{"formula": "open-framework Si (Si24)", "xc": "SCC-DFTB (tight binding)", "hole conductivity effective mass (directional harmonic mean) [m₀]": 0.385, "experiment": "Si (phase not stated): hole mass 0.16 m_e (lowest hole mass)"}
{"formula": "α-NiS", "case": "+2.4% (0001) biaxial strain", "xc": "DFT-PBEsol", "remark": "without LO-TO splitting", "highest-frequency Γ mode without LO–TO splitting [cm-1]": 282, "experiment": "unstrained NiS (R3m): highest zone-centre phonon 370 cm⁻¹ (Raman)"}
{"formula": "rock-salt CdO", "xc": "DFT-PBEsol", "DOS near E_F (about ±0.2 eV) [states/eV per atom]": 0.048}
{"formula": "InGa4AlN6", "sg": "P3m1", "case": "-2% axial strain in the [0001] direction", "xc": "DFT-PBEsol", "calculated energy band gap [eV]": 1.18}
{"formula": "chalcopyrite CdSiAs2", "xc": "DFT-PBEsol", "volume [Å^3/atom]": 23.7}
{"formula": "Ge2BiSbTe5", "sg": "P1", "case": "P1 ordering, 67% unlike pairs", "xc": "rVV10", "remark": "doubtful: it includes the strain energy of another functional's geometry", "formation enthalpy [eV atom⁻¹]": -0.09}
{"formula": "Hf3ZrO8", "sg": "Amm2", "case": "+2% uniaxial strain along [001]", "xc": "HSE06@PBE", "calculated energy band gap [eV]": 6.47}
{"formula": "Hf2ZrTiO8", "sg": "P2", "case": "-0.8% axial strain in the [001] direction", "xc": "DFT-PBE", "remark": "doubtful", "hole conductivity effective mass (directional harmonic mean) [m₀]": 2.850}
{"formula": "Cd2ZnS2Se", "sg": "Imm2", "case": "-1.6% biaxial strain in the (010) plane", "xc": "Stillinger-Weber (force field)", "E_strain [meV atom⁻¹]": 5.458, "average in-plane normal stress (+ tensile, − compressive) [GPa]": -2.268}
{"formula": "VSeTe", "case": "free-standing 2D crystal", "xc": "DFT (LDA)", "maximum spin magnetic moment on a single atom [μB]": 0.925}
{"formula": "CoAg2Cu", "sg": "Ama2", "case": "+1% uniaxial strain along [010]", "xc": "DFT-PBEsol", "DOS near E_F (about ±0.2 eV) [states/eV per atom]": 0.740, "spin polarization P close to the Fermi level [%]": -57.00, "maximum spin magnetic moment on a single atom [μB]": 1.556, "E_strain [meV atom⁻¹]": 0.388, "applied uniaxial stress (σ > 0 for tension) [GPa]": 0.875}
{"formula": "In2F", "sg": "P-3m1", "xc": "WC", "DOS near E_F (about ±0.2 eV) [states/eV per atom]": 0.315, "mean Fermi velocity ⟨v_F⟩ [10⁵ m/s]": 9.650}